Formula  Space group  System  measured  Theory  Remark  Result
ScIn2Al  P4/mmm  -  -  vdW-DF2  -  formation enthalpy -0.15 eV per atom
LuTaO4  P2/c  under uniaxial strain of +1.6% in the [010] direction  -  DFT-PBEsol  -  strain energy 0.970 meV/atom; uniaxial normal stress (compression negative) 1.519 GPa
TaZr3Ga2  Fmm2  -  -  TASK  doubtful: the average over energy may be far from the value at the Fermi level itself, and can even change the other way  average DOS within approximately ±0.2 eV of the Fermi level 0.636 states/eV per atom
2H-WSe2  -  (0001)-plane biaxial strain: +1.5%  -  r2SCAN+rVV10  -  strain energy 6.747 meV/atom; average of the two in-plane principal stresses (tension taken as positive) 3.442 GPa
Hf2V2CN3  P4/mmm  -  -  hybrid DFT (HSE06)  -  average DOS within approximately ±0.2 eV of the Fermi level 0.181 states/eV per atom; spin polarization around the Fermi energy 9.31 %
emplectite CuBiS2  -  under uniaxial strain of -1.6% in the [001] direction  unstrained CuBiS2 (Pnma): thermal conductivity = 0.5 W/(m K) (300 K)  DFT-PBEsol  -  softest optical mode frequency at q = 0 (negative if unstable) 25.43 1/cm; average lattice thermal conductivity at 300 K 2.716 W/m·K; mean phonon thermal conductivity κph at 300 K, excluding phonon-isotope scattering 2.720 W/m·K
ScNi  Pm-3m  -  -  DFT (r2SCAN)  -  average DOS within approximately ±0.2 eV of the Fermi level 0.652 states/eV per atom; average electron speed at the Fermi level 6.074 10⁵ m/s
V2RhC  R3m  -  -  DFT (LDA)  -  average DOS within approximately ±0.2 eV of the Fermi level 0.736 states/eV per atom; average electron speed at the Fermi level 2.899 10⁵ m/s
Ca2SnGeSe4  P2/m  -  -  hybrid DFT (HSE06)  -  computed lowest direct band-gap energy E_dir 1.504 eV; hole effective mass (harmonic mean over directions) 0.360 m0; shear modulus (VRH average) 33.24 GPa; isotropic Young's modulus in the Voigt–Reuss–Hill (VRH) scheme 82.61 GPa; VRH Poisson's ratio 0.243; polycrystalline longitudinal elastic wave velocity vl 4.563 km s⁻¹
Rb2CsTeH  P4/mmm  -  -  DFT (r2SCAN)  -  hole effective mass (harmonic mean over directions) 0.755 m0
SrMgZnN2  I4mm  -  -  MACE-MPA-0 (machine-learned potential)  -  softest optical mode frequency at q = 0 (negative if unstable) -212.9 1/cm
InAl2N2P  Cm  -  -  DFT-PBEsol  -  average DOS within approximately ±0.4 eV of the Fermi level 0.082 states/eV per atom
MgY2O4  Cmce  -  -  DD-PBE0  -  computed Eg 6.45 eV
La2CuAgPt4Zn4  P2/m  -  -  DFT (LDA)  doubtful: it includes the strain energy of another functional's geometry  formation enthalpy -0.62 eV per atom
Ni2SiO4  Fd-3m  -  -  TASK  -  computed Eg 2.22 eV
VCr2  Fd-3m  -  -  DFT (LDA)  -  cell volume per atom 11.9 Å^3/atom
NbInO2  R-3m  -  -  DFT (r2SCAN)  -  average DOS within approximately ±0.2 eV of the Fermi level 0.492 states/eV per atom; average electron speed at the Fermi level 4.752 10⁵ m/s
Ni3Co4Ge2  P-3m1  -  -  PET-OMat-S (machine-learned potential)  -  bulk elastic modulus 183 GPa
BaMg2Zn2  Cmmm  -  -  hybrid DFT (HSE06)  -  computed Eg 0.00 eV
TiIrPtCo  Pmmm  -  -  DFT-PBEsol  -  polycrystalline shear wave velocity 3.308 km s⁻¹; θD from the mean sound velocity 461.3 K
CuIn  P63/mmc  -  -  DFT (r2SCAN)  -  formation enthalpy 0.01 eV per atom
Rb2PdS2  Immm  -  -  DFT (r2SCAN)  -  cell volume per atom 26.5 Å^3/atom
CsKAsH  P3m1  constrained to the CsKPH lattice  -  rSCAN  -  computed Eg 1.09 eV
CsRbAuSb  P21/m  -  -  DFT-PBEsol  -  cell volume per atom 38.3 Å^3/atom